DFT results

Task: estimate the GGA-PBEsol result for Ca3IrO6 (Fm-3m) (remark: doubtful).
Answer: formation energy per atom -2.0 eV atom⁻¹

Q: What does SCAN give for W6SeS3 (Amm2) (remark: doubtful: it includes the strain energy of another functional's geometry)?
A: The formation energy per atom is 0.1 eV atom⁻¹.

Task: estimate the MACE-MPA-0 (machine-learned potential) result for In4GaP4As (I-4m2).
Answer: formation energy per atom -0.3 eV atom⁻¹

Task: estimate the GGA-PBEsol result for B2Al2P3Sb (Cm).
Answer: formation energy per atom -0.2 eV atom⁻¹

Task: estimate the MACE-MPA-0 (machine-learned potential) result for CsRbAuBr4 (Pmmm).
Answer: formation energy per atom -1.3 eV atom⁻¹

Q: What does r²SCAN give for Zr5Al4 (P63/mcm)?
A: The formation energy per atom is -0.5 eV atom⁻¹.
Measurements on Zr5Al4 (P63/mcm) find a formation enthalpy of -468 kJ/mol (Knudsen effusion).

Task: estimate the rVV10 result for Pb2H2Cl4 (P21/c).
Answer: formation energy per atom -0.7 eV atom⁻¹

Q: What does MACE-MPA-0 (machine-learned potential) give for Hf2GaN (R-3m)?
A: The formation energy per atom is -1.1 eV atom⁻¹.

Task: estimate the PET-OMat-S (machine-learned potential) result for EuCuAs (I41md).
Answer: formation energy per atom -0.8 eV atom⁻¹

Q: What does PET-OMAD-S (machine-learned potential) give for MgAg2Zn (P4/mmm)?
A: The formation energy per atom is -0.2 eV atom⁻¹.

Q: What does PET-MAD-S 1.6 (machine-learned potential) give for PbSi2 (P3m1)?
A: The formation energy per atom is 0.4 eV atom⁻¹.

Task: estimate the RPA@r²SCAN result for Pb2SnS3 (Immm) (Immm starting geometry) (remark: doubtful: it includes the strain energy of another functional's geometry).
Answer: formation energy per atom -0.6 eV atom⁻¹

Task: estimate the GGA-PBEsol result for In2Al3BN6 (R3).
Answer: formation energy per atom -0.8 eV atom⁻¹

Task: estimate the r²SCAN result for Zn2Hg3SeTe4 (Immm).
Answer: formation energy per atom -0.1 eV atom⁻¹

Task: estimate the r²SCAN result for Ag2InAlSSe3 (P1).
Answer: formation energy per atom -0.7 eV atom⁻¹

Q: What does LDA give for CoPtCuAl6 (P4mm) (remark: doubtful: it includes the strain energy of another functional's geometry)?
A: The formation energy per atom is -0.4 eV atom⁻¹.